DFT results

[r²SCAN] Au3AgY2 [P4mm] (remark: metallic, and in good metals electrons carry most of the heat): bulk over shear modulus = 2.76, longitudinal sound speed = 3.57 km/s, transverse sound speed = 1.76 km/s, mean sound speed = 1.98 km/s, Debye temperature = 214 K, minimum lattice thermal conductivity = 0.52 W/(m K)
[r2SCAN+U] MoSb4O12 [I4/mmm]: bulk over shear modulus = 1.45, longitudinal sound speed = 7.36 km/s, transverse sound speed = 4.41 km/s, mean sound speed = 4.88 km/s, Debye temperature = 625 K, minimum lattice thermal conductivity = 1.7 W/(m K)
[r2SCAN+rVV10] NiPt3O8 [R-3m]: bulk over shear modulus = 1.77, longitudinal sound speed = 4.09 km/s, transverse sound speed = 2.32 km/s, mean sound speed = 2.58 km/s, Debye temperature = 342 K, minimum lattice thermal conductivity = 0.96 W/(m K)
[r²SCAN] MgFeRh4Ga2 [P4/mmm] (remark: metallic, and in good metals electrons carry most of the heat): bulk over shear modulus = 1.93, longitudinal sound speed = 5.85 km/s, transverse sound speed = 3.24 km/s, mean sound speed = 3.61 km/s, Debye temperature = 450 K, minimum lattice thermal conductivity = 1.2 W/(m K)
[r²SCAN] Pd9Fe2V [P4/mmm] (remark: metallic, and in good metals electrons carry most of the heat): bulk over shear modulus = 2.46, longitudinal sound speed = 5.19 km/s, transverse sound speed = 2.66 km/s, mean sound speed = 2.98 km/s, Debye temperature = 365 K, minimum lattice thermal conductivity = 0.99 W/(m K)
[r²SCAN] Sr2Hf3O8 [C2/m]: bulk over shear modulus = 2.33, longitudinal sound speed = 5.15 km/s, transverse sound speed = 2.69 km/s, mean sound speed = 3.01 km/s, Debye temperature = 362 K, minimum lattice thermal conductivity = 0.96 W/(m K)
[r2SCAN+U] VWF6 [R-3]: bulk over shear modulus = 1.26, longitudinal sound speed = 3.21 km/s, transverse sound speed = 1.99 km/s, mean sound speed = 2.19 km/s, Debye temperature = 274 K, minimum lattice thermal conductivity = 0.70 W/(m K)
[r2SCAN+rVV10] Sn4As3Se [C2/m] (remark: metallic, and in good metals electrons carry most of the heat): bulk over shear modulus = 2.40, longitudinal sound speed = 4.02 km/s, transverse sound speed = 2.08 km/s, mean sound speed = 2.33 km/s, Debye temperature = 240 K, minimum lattice thermal conductivity = 0.54 W/(m K)
[r2SCAN+rVV10] AlCdSbS [R3m]: bulk over shear modulus = 2.36, longitudinal sound speed = 4.47 km/s, transverse sound speed = 2.33 km/s, mean sound speed = 2.60 km/s, Debye temperature = 258 K, minimum lattice thermal conductivity = 0.56 W/(m K)
[r²SCAN] MgPd3Ga2 [P4/mmm] (remark: metallic, and in good metals electrons carry most of the heat): bulk over shear modulus = 3.32, longitudinal sound speed = 4.50 km/s, transverse sound speed = 2.08 km/s, mean sound speed = 2.35 km/s, Debye temperature = 284 K, minimum lattice thermal conductivity = 0.79 W/(m K)
[r²SCAN] SnMn4Nb [F-43m] (remark: metallic, and in good metals electrons carry most of the heat): bulk over shear modulus = 1.38, longitudinal sound speed = 4.61 km/s, transverse sound speed = 2.80 km/s, mean sound speed = 3.09 km/s, Debye temperature = 376 K, minimum lattice thermal conductivity = 0.95 W/(m K)
[r²SCAN] Al2CaSiO6 [P1]: bulk over shear modulus = 1.73, longitudinal sound speed = 8.67 km/s, transverse sound speed = 4.96 km/s, mean sound speed = 5.51 km/s, Debye temperature = 748 K, minimum lattice thermal conductivity = 2.2 W/(m K) [measured: Al2CaSiO6 (alloy, C2/c): Debye temperature = 820 K (calorimetric, T^3 law applied to the lowest-temperature adiabatic heat capacities)]
[r²SCAN] AuAg4La [F-43m] (remark: metallic, and in good metals electrons carry most of the heat): bulk over shear modulus = 4.08, longitudinal sound speed = 3.43 km/s, transverse sound speed = 1.48 km/s, mean sound speed = 1.67 km/s, Debye temperature = 182 K, minimum lattice thermal conductivity = 0.48 W/(m K)
[r2SCAN+rVV10] GaIn2F5 [I4mm]: bulk over shear modulus = 3.91, longitudinal sound speed = 2.21 km/s, transverse sound speed = 0.96 km/s, mean sound speed = 1.09 km/s, Debye temperature = 122 K, minimum lattice thermal conductivity = 0.32 W/(m K)
[r2SCAN+U] MnIn2SbO8 [Cmmm]: bulk over shear modulus = 2.41, longitudinal sound speed = 6.70 km/s, transverse sound speed = 3.46 km/s, mean sound speed = 3.88 km/s, Debye temperature = 507 K, minimum lattice thermal conductivity = 1.5 W/(m K)
[r²SCAN] La2Co3As4 [P-4m2] (remark: metallic, and in good metals electrons carry most of the heat): bulk over shear modulus = 1.62, longitudinal sound speed = 5.06 km/s, transverse sound speed = 2.94 km/s, mean sound speed = 3.27 km/s, Debye temperature = 367 K, minimum lattice thermal conductivity = 0.87 W/(m K)
[r²SCAN] AgTh2 [I4/mcm] (remark: metallic, and in good metals electrons carry most of the heat): bulk over shear modulus = 2.95, longitudinal sound speed = 3.09 km/s, transverse sound speed = 1.50 km/s, mean sound speed = 1.68 km/s, Debye temperature = 165 K, minimum lattice thermal conductivity = 0.37 W/(m K)
[r2SCAN+rVV10] Bi12InRh4 [Im-3] (remark: metallic, and in good metals electrons carry most of the heat): bulk over shear modulus = 2.21, longitudinal sound speed = 3.47 km/s, transverse sound speed = 1.84 km/s, mean sound speed = 2.06 km/s, Debye temperature = 205 K, minimum lattice thermal conductivity = 0.44 W/(m K)
[r²SCAN] Au2SrP4 [Fddd]: bulk over shear modulus = 3.22, longitudinal sound speed = 3.24 km/s, transverse sound speed = 1.52 km/s, mean sound speed = 1.71 km/s, Debye temperature = 181 K, minimum lattice thermal conductivity = 0.44 W/(m K)
[r²SCAN] AlFeLa [C2/m] (remark: metallic, and in good metals electrons carry most of the heat): bulk over shear modulus = 1.82, longitudinal sound speed = 4.17 km/s, transverse sound speed = 2.35 km/s, mean sound speed = 2.61 km/s, Debye temperature = 278 K, minimum lattice thermal conductivity = 0.63 W/(m K)
[r²SCAN] Mg4Pt7Ge6 [Im-3m] (remark: metallic, and in good metals electrons carry most of the heat): bulk over shear modulus = 2.20, longitudinal sound speed = 4.51 km/s, transverse sound speed = 2.40 km/s, mean sound speed = 2.68 km/s, Debye temperature = 315 K, minimum lattice thermal conductivity = 0.81 W/(m K)
[r²SCAN] Y4AsP2 [Cmcm] (remark: metallic, and in good metals electrons carry most of the heat): bulk over shear modulus = 1.76, longitudinal sound speed = 5.44 km/s, transverse sound speed = 3.10 km/s, mean sound speed = 3.44 km/s, Debye temperature = 352 K, minimum lattice thermal conductivity = 0.76 W/(m K)
[r²SCAN] Ga2Mg2Sr [I4/mmm] (remark: metallic, and in good metals electrons carry most of the heat): bulk over shear modulus = 1.43, longitudinal sound speed = 4.77 km/s, transverse sound speed = 2.87 km/s, mean sound speed = 3.17 km/s, Debye temperature = 327 K, minimum lattice thermal conductivity = 0.70 W/(m K)
[r²SCAN] PdLaCa2 [Cmcm]: bulk over shear modulus = 1.94, longitudinal sound speed = 3.31 km/s, transverse sound speed = 1.83 km/s, mean sound speed = 2.04 km/s, Debye temperature = 190 K, minimum lattice thermal conductivity = 0.38 W/(m K)